First-principles data

crystal; symmetry; case; experimental value; theory; theoretical energy band gap [eV]
Cu2GaAlO4; P-3m1; at 12 GPa; CuAl0.5Ga0.5O2 (alloy, R-3m) at ambient pressure: band gap 2.84 eV (optical absorption); HSEsol; 3.12
Al4NPAs2; Amm2; -; -; HSE06; 0.00